{"compound": "orthorhombic TbCoBeSi", "space_group": "Cmcm, #63", "method": "PBE", "formation energy [eV per atom]": -0.47}
{"compound": "orthorhombic RbGdHgS3", "space_group": "Cmcm, #63", "method": "r2SCAN", "volume [Å³ per atom]": 27.8}
{"compound": "anticotunnite dilithium oxide", "observed": "Li2O (Fm-3m): band gap 8.0 eV (single crystal)", "method": "HSE06", "computed band gap [eV]": 7.48}
{"compound": "CaHgSn", "space_group": "P63/mmc", "method": "r2SCAN", "net magnetic moment [μB per atom]": 0.00}
{"compound": "BaFeN", "space_group": "P4/nmm", "method": "r²SCAN+rVV10", "computed band gap [eV]": 0.00}
{"compound": "Si2O3(OH)2·2H2O", "space_group": "Pna21", "method": "r²SCAN+rVV10", "density [g/cm³]": 1.65, "energy above competing phases [meV/atom]": 29, "cohesive energy [eV/atom]": 4.74}
{"compound": "trigonal SrMn(PO4)2", "space_group": "P-3, #147", "method": "r²SCAN+U", "remark": "the magnetic order is undecided", "net magnetic moment [μB per atom]": 0.25}
{"compound": "tetragonal Cs4PtGe4", "space_group": "I-4, #82", "method": "PBE", "net magnetic moment [μB per atom]": 0.00}
{"compound": "triclinic RbKPb2S3", "space_group": "P-1, #2", "method": "HSE06", "computed least direct gap [eV]": 2.62}
{"compound": "KIr4Zn2P2", "space_group": "P4/mmm", "method": "r2SCAN", "volume [Å³ per atom]": 17.2}
{"compound": "orthorhombic dicalcium stannide", "method": "r2SCAN", "volume [Å³ per atom]": 31.9}
{"compound": "monoclinic LiYbSi2O6", "space_group": "C2/c, #15", "method": "PBEsol", "energy to lift an f electron into the empty bands, in the Hubbard-I limit [eV]": 8.0}
{"compound": "orthorhombic Pb2YCl7", "space_group": "Cmc2_1, #36", "method": "r²SCAN+rVV10", "density [g/cm³]": 4.87, "energy above competing phases [meV/atom]": 32, "cohesive energy [eV/atom]": 3.90}
{"compound": "RbSrCl3", "space_group": "R-3", "method": "r²SCAN+rVV10", "volume [Å³ per atom]": 35.2}
{"compound": "Be4TeO7", "space_group": "F-43m", "observed": "volume 9.06 Å³/atom (diffraction)", "method": "PBE", "volume [Å³ per atom]": 9.4}
{"compound": "orthorhombic Cs5GdS4", "space_group": "Cmc2_1, #36", "method": "PBE", "density [g/cm³]": 3.45, "energy above competing phases [meV/atom]": 9, "cohesive energy [eV/atom]": 3.30}